Simulation summary

Calculations on Ag6AuZnSc4 [I4mm, #107] with DFT-HSE06 yield a volume of 18.5 Å³ per atom.
Calculations on ordered Ca3Mo0.5W0.5O6 [R-3, #148] (+1% uniaxial strain along [11-20]) with DFT-r2SCAN yield a volume of 14.0 Å³ per atom.
Calculations on AlGaS3 [Cmc2_1, #36] (-1.5% biaxial strain in the (010) plane) with HSE06+D3 yield a volume of 19.3 Å³ per atom.
With PET-OMat-S (machine-learned potential), we obtain for MnP-type IrSi a volume of 14.5 Å³ per atom. When it is measured, the volume is 13.99 Å³/atom (diffraction).
With r2SCAN+D4, we obtain for C16H15 [P-1] (at 2 GPa) a volume of 7.7 Å³ per atom.
With PET-OMat-S+D3(BJ) (machine-learned potential), we obtain for C8H26Al2N4 [P-1, #2] (+2% biaxial strain in the (001) plane) a volume of 8.5 Å³ per atom.
With rev-vdW-DF2, we obtain for AlZnCuO3 [P3m1, #156] a volume of 9.9 Å³ per atom.
With DFT-r2SCAN, we obtain for M'-type TaLuO4 (+1.5% biaxial strain in the (010) plane) a volume of 12.1 Å³ per atom. In the lab, unstrained TaLuO4 (P2/c) shows a volume of 11.92 Å³/atom (diffraction).
Calculations on WSn2Se4Te2 [P3m1, #156] with r2SCAN+rVV10 yield a volume of 26.5 Å³ per atom.
Calculations on HfZrTaSe6 [Cm] with rVV10 yield a volume of 24.7 Å³ per atom.
Calculations on AuNa3Te2 [I4_132, #214] (+1.2% uniaxial strain along [111]) with MACE-MPA-0 (machine-learned potential) yield a volume of 31.3 Å³ per atom.
With DFT-r2SCAN, we obtain for CuNiRu [Imm2, #44] a volume of 12.0 Å³ per atom.